1. BaAu3Cu2 (P6/mmm), on the lattice of BaPt3Cu2: HSE06 DOS within ~0.2 eV of E_F 0.301 states/eV per atom, G_VRH 44.47 GPa, polycrystalline Young's modulus (Hill) 120.7 GPa, elastic stiffness coefficient c11 197.1 GPa, elastic stiffness coefficient c12 113.1 GPa, elastic stiffness coefficient c13 108.7 GPa
2. C6Cl4O2 (P21/c), +1.5% biaxial strain in the (001) plane: HSE06+D3 calculated minimum direct energy gap 2.645 eV, energy relative to the unstrained structure 0.043 meV atom⁻¹, direction-averaged in-plane stress σ_ip (positive for tension) 0.154 GPa
3. GeAsS3 (C2/m): r²SCAN+rVV10 calculated minimum direct energy gap 1.875 eV
4. InGa3Al2As2Sb4 (P1), P1 order with 43% unlike pairs: PET-MAD-S 1.6 (machine-learned potential) energy difference ΔE with respect to the P1 arrangement having 50% dissimilar-atom pairs 6.746 meV atom⁻¹
5. Sc4Ni6SiGe (P-3m1), uniaxial ε_[11-20] = +1.6%, ε_⊥ = 0: PBEsol calculated bandgap 0.00 eV
6. Tl3AsS3 (R3m), -1.6% biaxial strain in the (0001) plane: GW (G0W0 from PBE) calculated bandgap 1.28 eV
7. PtNb2Se6 (C2/m), -1.6% (010) biaxial strain: r²SCAN+D3(BJ) unit-cell edge length a 12.34 Å, lattice parameter b 3.399 Å, cell parameter along the c axis 10.26 Å, density ρ 7.374 g/cm3, nearest-neighbor distance averaged over all atoms 2.518 Å, distance from selenium to the closest atom in its first coordination shell 2.439 Å
8. lanthanum zirconate (La2Zr2O7) (C2/m), +3% (001) biaxial strain: HSE06 calculated bandgap 5.55 eV
9. Rb2Si2Se5 (C2/c): evGW0@r²SCAN calculated minimum direct energy gap 4.388 eV
10. TaWIr3Co3 (Amm2), at 20 GPa: PBEsol volume 12.4 Å³/atom
11. L11 PtCu (R-3m), -1.5% uniaxial strain along [11-20], other dimensions held: EAM (force field) energy relative to the unstrained structure 2.655 meV atom⁻¹, longitudinal stress in uniaxial tension (+) or compression (−) -4.495 GPa
12. CsCl-type CdLa (Pm-3m): PET-MAD-S 1.6 (machine-learned potential) compression modulus 47 GPa
13. BiSF (P4/nmm), on the lattice of YSF: r²SCAN G_VRH 59.73 GPa, polycrystalline Young's modulus (Hill) 159.0 GPa, elastic stiffness coefficient c11 226.6 GPa, elastic stiffness coefficient c12 124.0 GPa, elastic stiffness coefficient c13 118.8 GPa
14. Mg4La4CdHg3In4 (P-43m): r²SCAN density ρ 7.229 g/cm3, nearest-neighbor distance averaged over all atoms 3.227 Å, unit-cell edge length a 7.486 Å, average distance from the Hg site to its 8 nearest neighbors 3.238 Å
15. HfZr2S5Te (P1), P1 ordering, 56% unlike pairs: HSE06+D3 volume 24.9 Å³/atom
16. In2Al3AsSb4 (Cm): PBEsol+D3(BJ) calculated minimum direct energy gap 0.455 eV
17. Mg3Al2SiO8 (Cm), +0.5% (010) biaxial strain: HSE06 calculated minimum direct energy gap 5.418 eV
18. Sc2OsCu (P4/mmm): r²SCAN density ρ 8.475 g/cm3, nearest-neighbor distance averaged over all atoms 2.776 Å, unit-cell edge length a 3.234 Å, cell parameter along the c axis 6.439 Å, average distance from the Cu site to its 14 nearest neighbors 3.006 Å
19. V2NiRh (Cmcm), uniaxial ε_[100] = +3%, ε_⊥ = 0: r²SCAN nearest-neighbor distance averaged over all atoms 2.506 Å, distance from vanadium to the closest atom in its first coordination shell 2.409 Å, longest center-to-vertex distance in the V coordination polyhedron 2.681 Å
20. Pt7Ni (Fm-3m), -3% uniaxial strain along [111], other dimensions held: MACE-MPA-0 (machine-learned potential) energy relative to the unstrained structure 16.80 meV atom⁻¹, longitudinal stress in uniaxial tension (+) or compression (−) -12.42 GPa
21. Mg2NiGaO6 (R3), +0.5% (0001) biaxial strain: GAM calculated bandgap 0.00 eV
22. BaGa2B2S7 (R32): r²SCAN electron band mass 0.75 m₀
23. C5H13N3O3 (P-1): LDA calculated bandgap 3.56 eV
24. CO2 (P42/mnm): SevenNet-0+D3(BJ) (machine-learned potential) (remark: doubtful: it relaxed to a cell whose proportions differ from the given one's by over 8%) volume 14.4 Å³/atom; vs expt.: CO2 (Pa-3): volume = 14.82 Å³/atom (150 K, diffraction)
25. WRhNi2 (I4/mmm), biaxially strained by -1.5% in the (100) plane, cell otherwise fixed: HSE06 DOS within ~0.2 eV of E_F 0.449 states/eV per atom, Fermi velocity averaged over the Fermi surface 4.978 10⁵ m/s
26. OII-hafnia: QSGW calculated bandgap 5.74 eV; vs expt.: HfO2 (P21/c): band gap = 5.9 eV
27. NaInAs (C2/m), +1% (001) biaxial strain: PBEsol volume 24.7 Å³/atom
28. Pb4SnSe5 (R-3m): MACE-MPA-0 (machine-learned potential) volume 29.7 Å³/atom
29. Ag2In2GaSn3 (C222), -1% biaxial strain in the (100) plane: r²SCAN DOS within ~0.2 eV of E_F 0.329 states/eV per atom
30. Al2SeS, isolated sheet: r²SCAN nearest-neighbor distance averaged over all atoms 2.380 Å, thickness between the outermost atoms 4.766 Å, unit-cell edge length a 3.661 Å, average distance from the Al site to its 4 nearest neighbors 2.431 Å
31. VCrB2 (Cm): rSCAN DOS within ~0.4 eV of E_F 0.520 states/eV per atom
32. Fe6CoPt2Ni3 (P4mm): PBEsol volume 11.8 Å³/atom